Calculated properties

cadmium cyanamide (R-3m, #166), biaxial ε_∥ = +3%, (11-20) plane; r²SCAN; cell volume per atom: 13.7 Å^3/atom; vs expt.: unstrained CdCN2 (R-3m): volume 13.10 Å³/atom (diffraction)
zinc aluminum selenide (I-42m, #121); GGA-PBEsol (remark: without LO-TO splitting); highest Γ-point phonon frequency: 403 cm^-1
Sr₆GeO₈ (Fm-3m, #225); r2SCAN+D3(BJ)-ATM; calculated bandgap: 2.08 eV
PbSi4C (Imm2), -3.6% uniaxial strain along [010]; r²SCAN (remark: doubtful: the k-mesh, or the interpolation on it, may be too coarse); a-axis length: 3.475 Å; unit-cell parameter c: 17.40 Å; smallest first-neighbour distance of carbon: 1.966 Å; maximum first-shell C–neighbour separation r_max: 1.966 Å
Ba2NiZn (R3m); GGA-PBEsol; formation energy: -0.12 eV atom⁻¹
Sn₂Al₂SeS₃ (Fmm2, #42); revTPSS (remark: doubtful: it includes the strain energy of another functional's geometry); formation energy: -0.71 eV atom⁻¹
SnCdPb₄Se₆ (P-3m1, #164); HSE; formation energy: -0.57 eV atom⁻¹
ZnSe (R3m), -2% biaxial strain in the (0001) plane; HSE; calculated lowest direct bandgap: 2.391 eV; strain energy: 7.701 meV atom⁻¹; average in-plane stress (σ_xx + σ_yy)/2 (tensile > 0): -2.730 GPa; vs expt.: unstrained ZnSe (sphalerite, F-43m): band gap 2.58 eV (at Γ)
scandium(III) selenide (P-3m1, #164); rev-vdW-DF2; CBM effective mass: 0.59 m_e
V2MoCr (F-43m), +1.5% biaxial strain in the (001) plane; GGA-PBEsol (remark: without LO-TO splitting); highest Γ-point phonon frequency: 304 cm^-1
InScN₂ (R-3m, #166); mBJ; hole effective mass (harmonic mean over directions): 0.486 m_e
Ba3In4O9 (R-3); r²SCAN (remark: without LO-TO splitting); highest Γ-point phonon frequency: 684 cm^-1
Y2AlSi2 (Immm), +0.5% biaxial strain in the (001) plane; HISS; calculated bandgap: 0.00 eV
Al₃Ag₂Sr (P6/mmm, #191), same cell size and shape as SrPd₂Al₃; LAK; N(E) within ~0.2 eV of E_F: 0.267 states/eV per atom
magnesium sulfide (P4₂/mnm, #136), 6 GPa; HSE; calculated bandgap: 3.99 eV
Y₃LaO₄F₄ (I4mm, #107); WC (remark: doubtful: it includes the strain energy of another functional's geometry); alloy formation enthalpy from the P4/nmm parent compounds YOF and LaOF: 17.43 meV atom⁻¹
V₂BiLaO₈ (I-4m2, #119); PET-MAD-S 1.6+D3(BJ) (machine-learned potential); cell volume per atom: 14.6 Å^3/atom
L12 Ni₃Ge, biaxial ε_∥ = -4.5%, (111) plane; rVV10; cell volume per atom: 11.0 Å^3/atom
Zn₂SrCs₂Se₃S (Cm, #8); PET-OMat-S (machine-learned potential) (remark: without LO-TO splitting); highest Γ-point phonon frequency: 237 cm^-1
Sn₃Ba₂O₈ (C2/m, #12), biaxial ε_∥ = -0.75%, (001) plane; HISS; calculated lowest direct bandgap: 5.503 eV; strain energy: 0.834 meV atom⁻¹; average in-plane stress (σ_xx + σ_yy)/2 (tensile > 0): -1.133 GPa
Ga₂PN (P4/mmm, #123), (001) plane strained biaxially by +2.4%, remaining dimensions unchanged; LAK; N(E) within ~0.2 eV of E_F: 0.457 states/eV per atom; average Fermi velocity: 4.611 10⁵ m/s; strain energy: 13.80 meV atom⁻¹; average in-plane stress (σ_xx + σ_yy)/2 (tensile > 0): 5.780 GPa
Al₄RhMo₃ (Cmmm, #65); PET-OMat-S (machine-learned potential); cell volume per atom: 15.0 Å^3/atom
NbTaP₄ (P1, #1); SevenNet-0 (machine-learned potential); highest zone-center phonon frequency of the computed cell: 344.0 cm^-1
Ga2AlBN4 (P-42m); GGA-PBEsol; bulk modulus B: 226 GPa